First-principles data

[GGA-PBEsol] Ta2RuAl3 (R-3m), on the lattice of Hf2RuAl3: computed bandgap = 0.00 eV
[AM05] PbSbO2Br (P21/m): computed bandgap = 2.47 eV [experimental value: PbSbO2Br (alloy, I4/mmm): band gap = 2.67 eV (UV/Vis diffuse reflectance)]